Simulation summary

formula & space group & observed & theory & calculated bandgap [eV] \\
\hline
rhombohedral AlCaGeH & R$\bar{3}$m & - & r2SCAN+rVV10 & 0.39 \\
monoclinic Ga$_4$CdSb$_4$Te & Cm & Ga4CdSb4Te (alloy, F-43m): band gap 0.8 eV (300 K, handbook value) & r2SCAN+rVV10 & 0.54 \\
wolframite-type iron(II) tungstate & - & - & r2SCAN+U & 1.83 \\
monoclinic Ga$_2$CuSe$_3$Br & Cm & - & HSE & 1.67 \\
tetragonal Mo$_2$Cr$_2$N$_5$ & I4/mmm & - & r²SCAN & 0.00 \\
Sc2RhAl3 & P63/mmc & - & r²SCAN & 0.00 \\
RuRhGa2 & Fm-3m & - & r²SCAN & 0.00 \\
Fe2CoSi & P4/nmm & - & r²SCAN & 0.00 \\
orthorhombic mercuric bromoiodide & Cmc2$_1$ & HgIBr (alloy, Cmc21): band gap 2.7 eV (approximate absorption edge from UV-vis diffuse reflectance) & HSE & 2.94 \\
rhombohedral perovskite caesium germanium bromide & - & - & HSE & 1.89 \\
orthorhombic BiSrLi & Pnma & - & HSE & 1.04 \\
NbCoGe & F-43m & - & HSE & 1.65 \\
trigonal Au$_4$RbTe$_2$ & P$\bar{3}$m1 & - & r2SCAN+rVV10 & 0.00 \\
cubic RhTaGe & F$\bar{4}$3m & - & HSE & 1.73 \\
SbAsO3 & P21/c & - & HSE & 4.36 \\
LiCaF3 & Cmcm & - & HSE & 10.27 \\
cubic Ba2LuWO6 & Fm-3m, No. 225 & - & HSE & 0.47 \\
scheelite strontium tungsten oxide & - & - & DD-r2SCANH with spin-orbit coupling & 7.55 \\
rhombohedral TlCsF$_2$ & R$\bar{3}$m & - & HSE & 4.81 \\
tetragonal MnMg$_2$H$_7$ & P$\bar{4}$2m & - & HSE & 2.90 \\
KLuF4 & P4/mmm & - & HSE & 8.42 \\
hexagonal Zn$_4$CsSbO$_7$ & P6$_3$mc & - & r2SCAN+rVV10 & 1.60 \\
rhombohedral MgPtO$_6$H$_6$ & R3 & - & r2SCAN+D3 & 3.49 \\
trigonal EuB$_2$O$_3$F$_2$ & P321 & - & r2SCAN+rVV10 & 2.82 \\